1. monoclinic CoMnNi6Pt [Cm]: LDA theoretical band gap 0.00 eV
2. Ruddlesden-Popper Ba2SnO4 [I4/mmm], Na substituting for Sn, 1 in 5: v2-sregTM net spin moment of the cell 3.001 μB
3. trigonal GaMg2 [P31m], neutral Mg-on-Ga antisite defect (site 2 of 2), 54-atom supercell: MS-PBEl (remark: doubtful: the cells may differ in a second way, such as a distortion that only some of them made, so their differences needn't come from the stated change) density of states within about 0.4 eV of the Fermi level 0.341 states/eV per atom
4. monoclinic Al2As2BN [Cm]: PBEsol density of states within about 0.4 eV of the Fermi level 0.081 states/eV per atom
5. trigonal AlAs2Ga [P-3m1]: r²SCAN theoretical band gap 0.00 eV
6. β-BiO4Ta: mBJ theoretical widest gap near the Fermi level 3.995 eV, theoretical gap between filled and empty levels 3.995 eV; vs experiment: band gap 3.06 eV (powder, UV-vis diffuse reflectance)
7. cubic AlPtRuZn [F-43m], (110) facet, film thickness 8.5 Å: r²SCAN (remark: doubtful) density of states within about 0.2 eV of the Fermi level 0.596 states/eV per atom
8. CdZnSnSe4 [I-4], neutral Sn vacancy, 35-atom cell, from the pure elements: r²SCAN formation energy 4.12 eV
9. tetragonal CrV7 [I4/mmm], (100) facet, film thickness 4.2 Å: HSE06 density of states within about 0.2 eV of the Fermi level 0.977 states/eV per atom
10. cubic AgCu4Sn [F-43m], Ge replacing Sn, substituted fraction x = 1/4: PBEsol density of states within about 0.4 eV of the Fermi level 0.371 states/eV per atom
11. orthorhombic HfN4Ti3 [Pmmm]: PBEsol volume 9.9 Å³ per atom
12. monoclinic BrCaI2Rb [P2_1/m], (010) facet, film thickness 9.2 Å: PBEsol surface energy 0.17 J/m²